First-principles data

SrHf₂W₂S₆ (strontium hafnium tungsten sulfide) [P4/mmm]
functional: PET-OMAD-S (machine-learned potential)
average volume per atom: 19.2 Å3/atom

Ga₂NP [P3m1], +2.4% uniaxial strain along [0001]
functional: PET-MAD-S 1.6 (machine-learned potential)
lowest zone-center optical phonon frequency (negative if imaginary): 105.8 cm^-1

yavapaiite-type BaSnP₂O₈, +0.8% uniaxial strain along [001]
functional: PBEsol
strain energy per atom: 0.313 meV per atom
uniaxial normal stress (compression negative): 0.848 GPa

NaNbO3 [R3m], +1.5% biaxial strain in the (0001) plane
functional: WC
calculated lowest direct band-gap energy E_dir: 3.460 eV
observed: unstrained NaNbO3 (Pbcm): smallest direct gap 4.45 eV (295 K, spectroscopic ellipsometry)

Ru2CoNi [P-6m2]
functional: PET-OMat-S (machine-learned potential)
remark: without LO-TO splitting
highest Γ-point phonon frequency: 274 cm^-1

β-NaFeO2-type ZnGeN₂
functional: PBE
lattice constant a: 5.511 Å
unit cell dimension b: 6.496 Å
c: 5.249 Å
volumetric mass density: 5.869 g/cm^3
nearest-neighbor distance averaged over all atoms: 1.919 Å
minimum distance from Zn to its nearest neighbors: 2.049 Å
observed: a = 5.467, b = 6.446, c = 5.191 Å (powder XRD, on the paper's own axes)

YGaP₂ (yttrium gallium phosphide) [P3m1]
functional: PBEsol
me*: 0.11 m0

TaSiC2 [P3m1]
functional: PET-OMat-S (machine-learned potential)
lowest zone-center optical phonon frequency (negative if imaginary): 40.62 cm^-1

Sr₂RuFeO₆ (strontium ruthenium iron oxide) [P4/mmm], +1.5% uniaxial strain along [110]
functional: HSEsol
largest atomic spin magnetic moment: 3.969 μ_B

BiSbSeTe₂ [Cm], +2% biaxial strain in the (001) plane
functional: PBE+D3(BJ)
remark: doubtful: the gap is so narrow that the bands may be inverted
mh* (harmonic average over directions): 0.116 m0

SnSi₃CGe₃ [Cm], +2% uniaxial strain along [100], other dimensions held
functional: PBEsol
strain energy per atom: 4.102 meV per atom
uniaxial normal stress (compression negative): 3.387 GPa

anatase TiO2 [I41/amd], +2.4% uniaxial strain along [001]
functional: HSE06
calculated Eg: 3.75 eV
observed: unstrained TiO2 (anatase, I41/amd): band gap 3.2 eV (bulk value)

In₂GaAlO₆ (indium gallium aluminum oxide) [R3]
functional: PBE
mh* (harmonic average over directions): 1.766 m0
Hill-averaged shear modulus GH: 79.18 GPa
aggregate Young's modulus Y (VRH): 204.3 GPa
C11: 320.2 GPa
C12: 142.1 GPa

In₄N₃Cl₃ [Cm], -0.5% biaxial strain in the (001) plane
functional: HSE06@PBE
remark: doubtful: the step to a band edge, which was taken from another method's bands, may not hold here
calculated Eg: 0.59 eV

Mg₂SnZnO₄ (magnesium tin zinc oxide) [I4mm], at 6 GPa
functional: PBEsol
remark: doubtful
mh* (harmonic average over directions): 1.431 m0

Cu₃Al₂S₆ (copper aluminum sulfide) [R3]
functional: r²SCAN
volumetric mass density: 3.428 g/cm^3
nearest-neighbor distance averaged over all atoms: 2.228 Å
lattice constant a: 6.349 Å
c: 18.19 Å
average of the 4 shortest interatomic distances from the Cu site: 2.257 Å